Calculated properties

DFT (PBEsol) gives Fe6CoPt2Ni [#99] (under 5 GPa pressure) a volume of 11.7 Å³/atom.

MACE-MPA-0 (machine-learned potential) gives ilmenite-type ZnTiO3 ((0001) biaxial strain, ε = +1%) a volume of 10.9 Å³/atom.

DFT (PBEsol) predicts that Nb3VSi2Sn2 [#187] has a volume of 18.1 Å³/atom.

Experiment gives C10H10Ru (Pnma) a volume of 9.71 Å³/atom (292 K, diffraction). rVV10 gives C10H10Ru [#62] a volume of 9.2 Å³/atom.

Experimentally, ScBiO3 (C2) has a volume of 13.73 Å³/atom (diffraction). MACE-MPA-0 (machine-learned potential) gives ScBiO3 [P-3m1] a volume of 13.7 Å³/atom.

HSEsol gives ordered Mg0.5Cd0.5S [#156] a volume of 23.5 Å³/atom.

PET-OMat-S (machine-learned potential) gives MgCuNiIn [#216] a volume of 15.3 Å³/atom.

DFT (r2SCAN) predicts that rhombohedral Lu6MoO12 has a volume of 12.8 Å³/atom.

As measured, Ba2ZnS3 (Pnma) has a volume of 26.74 Å³/atom (diffraction). DFT (r2SCAN) predicts that Ba2ZnS3 [#62] has a volume of 26.9 Å³/atom.

DFT (PBEsol) gives CoCu4In [#216] ((001) biaxial strain, ε = +1.6%) a volume of 13.0 Å³/atom.

Measurements on unstrained GeBi2Te4 (R-3m) find a volume of 29.61 Å³/atom (diffraction). DFT-LDA predicts that GeBi2Te4 [#166] (-1.2% [11-20] uniaxial strain) has a volume of 30.9 Å³/atom.

DFT (r2SCAN) predicts that CuCdGe2As4 [#82] ((001) biaxial strain, ε = +2.4%) has a volume of 23.6 Å³/atom.

DFT (r2SCAN) gives HfFe4Cu [F-43m] a volume of 13.4 Å³/atom.

SevenNet-0 (machine-learned potential) predicts that ScInPbCl6 [#149] has a volume of 33.1 Å³/atom.

SevenNet-l3i5 (machine-learned potential) predicts that CoCu [#221] has a volume of 11.7 Å³/atom.

In the lab, unstrained ZnGeP2 (I-42d) shows a volume of 20.05 Å³/atom (diffraction). vdW-DF2 gives chalcopyrite ZnGeP2 [#122] ((110) biaxial strain, ε = -0.5%) a volume of 22.4 Å³/atom.